DFT results

We ran HSE on tantalum pentoxide in P4_2/mmc, No. 131 and found that its calculated smallest direct gap is 4.27 eV. Experimentally, Ta2O5 (Amm2) has a band gap of 4.0 eV (powder, diffuse reflectance).

We ran r²SCAN on BaHf6N8 in P-31m and found that its calculated smallest direct gap is 0.79 eV.